compound, space group, measured, method, remark, result
wolframite-type nickel molybdate, -, "NiMoO4 (C2/m): ordered moment = 1.62 μB (for Ni, 1.5 K, neutron powder diffraction)", r2SCAN+rVV10, not the ground state, largest local magnetic moment (spin contribution) 1.642 μB
BaSrScAsO6, "F-43m, no. 216", -, PBEsol, -, electron effective mass 0.56 m_e